Calculated properties

At the DFT-r2SCAN level, Na_Li in TlLiCs2Cl6 [Fm-3m] (site fraction 1/4) shows a theoretical largest E_g near the Fermi energy of 3.662 eV and a theoretical HOMO-LUMO energy gap ΔE_HL of 2.100 eV. According to DFT-HSE06, neutral V_O in FeRhCa3O6 [R-3c] (44 atoms/cell) has a theoretical largest E_g near the Fermi energy of 2.148 eV, a theoretical HOMO-LUMO energy gap ΔE_HL of 2.148 eV, a net spin magnetic moment per cell of 20 μ_B and a maximum local spin moment of 4.082 μ_B. According to GW (G0W0@r2SCAN), Sn_Mo (site 2 of 2) in β-MoMgO4 [C2/m] (site fraction 1/4) has a theoretical largest E_g near the Fermi energy of 2.513 eV and a theoretical HOMO-LUMO energy gap ΔE_HL of 2.263 eV. In the lab, MoMgO4 (C2/m) shows an optical gap of 4.97 eV (the energy at which the edge's Urbach tails converge, from 100 to 500 K, by optical absorption, on a single crystal). At the GW (G0W0@HSE06) level, Al_Ga in H3GaNF3 [C2] (site fraction 1/6) (remark: doubtful: the cells may differ in a second way, such as a distortion that only some of them made, so their differences needn't come from the stated change) shows a theoretical largest E_g near the Fermi energy of 10.41 eV and a theoretical HOMO-LUMO energy gap ΔE_HL of 10.41 eV. According to evGW0@r2SCAN, Au_Ag in SnHgAg2S2Se2 [C2] (doped with 25% gold) has a theoretical largest E_g near the Fermi energy of 1.119 eV and a theoretical HOMO-LUMO energy gap ΔE_HL of 1.119 eV. At the LAK level, Pt_Ga in wolframite-type TaGaO4 [P2/c] (doped with 25% platinum) shows a theoretical largest E_g near the Fermi energy of 1.258 eV and a theoretical HOMO-LUMO energy gap ΔE_HL of 0.252 eV. Experimentally, undoped TaGaO4 (P2/c) has a band gap of 4.61 eV (powder, diffuse reflectance). According to PBE0, Bi_Te (next to 4 Cd) in ZnHgCd4Te6 [R3] (site fraction 1/12) (remark: doubtful: a missing or small moment may come from starting with too little spin, or none) has a theoretical largest E_g near the Fermi energy of 0.652 eV, a net spin magnetic moment per cell of 0.000 μ_B and a maximum local spin moment of 0.000 μ_B. According to DFT-HSE06, Br substituting for S (site 6 of 7) in Ag4CdGe2S7 [Cc] (1 in 14) has a theoretical largest E_g near the Fermi energy of 0.776 eV, a theoretical HOMO-LUMO energy gap ΔE_HL of 0.776 eV, a net spin magnetic moment per cell of 1 μ_B and a maximum local spin moment of 0.220 μ_B. According to optB88-vdW, W_Mo in β-Mo2ZrO8 (site fraction 1/8) has a theoretical largest E_g near the Fermi energy of 2.940 eV and a theoretical HOMO-LUMO energy gap ΔE_HL of 2.940 eV. At the DFT-HSE06 level, neutral V_Te (next to 2 Hg and 2 Zn) in Zn2HgMg2Te5 [Imm2] (30 atoms/cell) shows a theoretical largest E_g near the Fermi energy of 2.238 eV and a theoretical HOMO-LUMO energy gap ΔE_HL of 2.238 eV. At the DFT-HSE06 level, W_La in rhombohedral GaLaO3 [R-3c] (site fraction 1/6) shows a theoretical largest E_g near the Fermi energy of 2.184 eV, a theoretical HOMO-LUMO energy gap ΔE_HL of 2.148 eV, a net spin magnetic moment per cell of 3 μ_B and a maximum local spin moment of 1.756 μ_B. Measurements on undoped GaLaO3 (Pnma) find a band gap of 4.4 eV. At the DFT-HSE06 level, Zn2Hg3BeTe6 [Cm] shows a theoretical largest E_g near the Fermi energy of 1.036 eV and a theoretical HOMO-LUMO energy gap ΔE_HL of 1.036 eV.